Simulation summary

Formula  Space group  System  Method  Remark  Mean atomic volume [A^3/atom]  experiment
Rb2GeF4Br2  #139  biaxial ε∥ = +1.5%, (100) plane  PET-MAD-S 1.6+D3(BJ) (machine-learned potential)  -  25  -
RuTa2Ti  #139  -  r2SCAN+SOC  -  16  -
Cd2Ca3SrO6  #5  -  MACE-MPA-0+D3(BJ) (machine-learned potential)  -  14  -
ZnMgO2  #65  -  GGA-PBEsol  -  12  -
Sn3MgSSe3  R3m  -  vdW-DF2  doubtful: the cell's symmetry or starting geometry may have kept it from a lower structure  30  -
In2Y2Se5S  #8  -  DFT-LDA  -  27  -
Ag3SiF7  #8  -  GGA-PBEsol  -  14  -
Na2TlCl3  Immm  -  MACE-MPA-0 (machine-learned potential)  -  28  -
SnCuSc  #186  -  PET-OMAD-S (machine-learned potential)  -  18  -
Zn4BeS4Te  #160  -2.4% axial strain in the [11-20] direction  PET-MAD-S 1.6 (machine-learned potential)  -  20  -
TaHf2MoCo2  Fmm2  -  r2SCAN+rVV10  -  16  -
KHClI  #6  at a pressure of 2 GPa  HSE  -  29  -
AlGaSrTe4  #125  -  MS1  -  34  -
SnMnAg2S4  #121  -  N12  -  19  -
Fe3Ti2Y  #123  -  HSE  -  14  -
Cd2MgC3N6  #12  -  DFT-LDA  -  12  -
Al5CuNbTi  #123  -  r2SCAN+rVV10  -  15  -
monoclinic WO3  #14  -  PET-OMat-S (machine-learned potential)  doubtful  14  volume = 13.24 Å³/atom (diffraction)
AlAu3Pd4  #139  -  HSE  -  16  -
Zn2SrBa2  #164  -  AM05  -  37  -
HgIn4Sb4S  R3m  +2% uniaxial strain along [1-100]  CHGNet 0.3.0 (machine-learned potential)  -  34  -
Al2Ru3Ta  #65  -  PET-OMat-S (machine-learned potential)  -  14  -
In3Pd3Pt3Sc2Zr  #44  biaxial ε∥ = +1%, (100) plane  HSE  -  18  -
Zn3Hg2Cd3S8  #156  -  r²SCAN  -  23  -
AuAgS  #11  biaxial ε∥ = +1%, (100) plane  HSE06+D3(BJ)  -  21  -
Sn5S3Se2  #12  -  r²SCAN  -  26  -
Hg4Se3S  #38  at a pressure of 3 GPa  Stillinger-Weber (force field)  -  28  -
FeLa2KO6  #148  -  HSE  -  14  -
Cu2ScAlSe4  I-42m  -  BLYP  -  25  -
Si3GeSn2  #119  biaxial ε∥ = +2%, (001) plane  GGA-PBEsol  -  25  -
TaZrSeTe3  #156  biaxial ε∥ = +1%, (0001) plane  DFT-LDA  -  26  -
IrKS2  #160  -1.5% axial strain in the [0001] direction  PET-OMAD-S+D3(BJ) (machine-learned potential)  -  19  -